Computed values

- Al2AgTi (P4/mmm, no. 123): EAM (force field) (remark: doubtful: it relaxed to a cell whose proportions differ from the given one's by over 8%) volume 17 Å³/atom
- Ca2CrO2Cl2 (I4/mmm): DFT-PBEsol (remark: not the ground state) volume 16 Å³/atom
- WTaS4 (P-3m1, no. 164): PBE+D3(BJ) volume 18 Å³/atom
- ordered Ga0.5Al0.5Sb (P3m1, no. 156): DFT-PBEsol volume 29 Å³/atom
- Sn2GeTe3 (P-3m1, no. 164), +1.2% uniaxial strain along [1-100]: DFT-PBE volume 32 Å³/atom
- TaTiSi4 (C2/m, no. 12): rSCAN volume 15 Å³/atom
- ordered In0.4Al0.6P (Imm2, no. 44), +2% biaxial strain in the (100) plane: DFT-PBEsol volume 23 Å³/atom
- Co5Ni4Mn (P3m1, no. 156), -1.5% uniaxial strain along [1-100]: MEAM (force field) volume 11 Å³/atom
- Zn (R-3m): DFT-PBEsol volume 14 Å³/atom; vs observed: Zn (P63/mmc): volume = 15.21 Å³/atom (diffraction)
- NiCoFe2 (P4/mmm, no. 123): DFT-PBEsol volume 11 Å³/atom
- Al6CuNi3Co2 (Cm, no. 8), -1.5% uniaxial strain along [001]: PET-OMat-S (machine-learned potential) volume 12 Å³/atom
- ordered TiGe0.5Si0.5 (C222, no. 21): DFT-PBEsol volume 16 Å³/atom
- In2GaAl3N6 (Cm), -1.5% biaxial strain in the (001) plane: DFT-PBE volume 12 Å³/atom
- tetragonal TiBaO3, +1% uniaxial strain along [100]: rigid-ion Morse (force field) (remark: doubtful) volume 13 Å³/atom; vs observed: unstrained TiBaO3 (P4mm): volume = 12.86 Å³/atom (diffraction)
- CrKH3 (Pm-3m, no. 221): PET-OMat-S (machine-learned potential) volume 12 Å³/atom
- RbTl2Bi (Fm-3m), +0.8% biaxial strain in the (001) plane: DFT-PBE volume 36 Å³/atom
- VTa3N4O4 (Cm, no. 8), -1.5% uniaxial strain along [010]: DFT-PBEsol volume 13 Å³/atom
- WTa2CN2 (Pm, no. 6), -1.2% biaxial strain in the (010) plane: DFT-PBE volume 11 Å³/atom
- Pb2Zn2Ca (P4/nmm, no. 129): DFT-PBEsol volume 25 Å³/atom
- CdS (P63mc), -0.75% uniaxial strain along [0001]: MACE-MPA-0 (machine-learned potential) volume 26 Å³/atom; vs observed: unstrained CdS (F-43m): volume = 24.81 Å³/atom (diffraction)
- BiMg3PAs2 (P-6m2, no. 187), at 1.5 GPa: DFT-r2SCAN volume 28 Å³/atom
- Li2Br3 (R-3c, no. 167), at 8 GPa: DFT-PBEsol volume 18 Å³/atom
- zinc-blende Si0.5Ge0.5: DFT (LDA) volume 21 Å³/atom
- GaBaAgF6 (P312, no. 149): DFT-PBE volume 18 Å³/atom
- hexagonal MoP: DFT-PBEsol volume 14 Å³/atom; vs observed: volume = 14.35 Å³/atom (diffraction)
- kyanite (Al2SiO5), -3% uniaxial strain along [001]: DFT-r2SCAN volume 9 Å³/atom; vs observed: unstrained Al2SiO5 (P-1): volume = 9.17 Å³/atom (diffraction)
- InNaCl4 (R-3m, no. 166), at 1.5 GPa: DFT-PBEsol volume 23 Å³/atom
- W2MoSi6 (C222), +1% biaxial strain in the (001) plane: DFT-PBEsol volume 13 Å³/atom
- BiSb (Pm-3m, no. 221): DFT-PBEsol volume 28 Å³/atom
- ScGaN2 (P4/mmm), +1.6% uniaxial strain along [110]: DFT-PBEsol volume 11 Å³/atom
- BiS2 (C2/m), -2% biaxial strain in the (001) plane: PBE+D3(BJ) volume 23 Å³/atom
- In3GaSe2S2 (P3m1), -1.5% biaxial strain in the (0001) plane: MACE-MPA-0+D3(BJ) (machine-learned potential) volume 27 Å³/atom